First-principles data

Task: estimate the DFT-LDA result for TiNiCuSi2 (I-4m2).
Answer: density of states within about 0.2 eV of the Fermi level 0.371 states/eV per atom

Q: What does rSCAN give for half-Heusler YPtSb?
A: The calculated smallest direct gap is 0.526 eV.
Measurements on YPtSb (F-43m) find a band gap of 0.16 eV (high-temperature resistivity).

Q: What does GGA-PBEsol give for Mg4SbPN6 (Cm)?
A: The volume is 12.2 Å³/atom.

Task: estimate the N12 result for PtNiSi (P3m1) (under uniaxial strain of +3.6% in the [1-100] direction) (remark: doubtful: it relaxed to a cell whose proportions differ from the given one's by over 8%).
Answer: density of states within about 0.2 eV of the Fermi level 0.464 states/eV per atom, energy relative to the unstrained cell 4.555 meV/atom and uniaxial stress, positive in tension 2.937 GPa